DFT results

Crystal	Symmetry	Functional	Remark	Result	expt.
211 MAX phase AlTi2C	-	DFT-LDA	-	a 3.015 Å; lattice parameter c 13.511 Å	a = 3.058, c = 13.649 Å (polycrystal)
cubic zirconium tungstate	P2_13	r2SCAN+D3	D3 may have made this false	a 9.190 Å	a = 9.158 Å (cubic)
monoclinic Bi7O5F11	C2	r2SCAN+rVV10	-	a 13.468 Å; b-axis length 5.470 Å; lattice parameter c 9.134 Å; angle between the a and c axes 95.67 deg	a = 13.524, b = 5.529, c = 9.189 Å (293 K, powder X-ray diffraction, on the paper's own axes)
NH6AsO4	I-42d	HSE06+D3	-	a 7.508 Å; lattice parameter c 7.863 Å	a = 7.679, c = 7.715 Å (tetragonal, paraelectric, 216 K)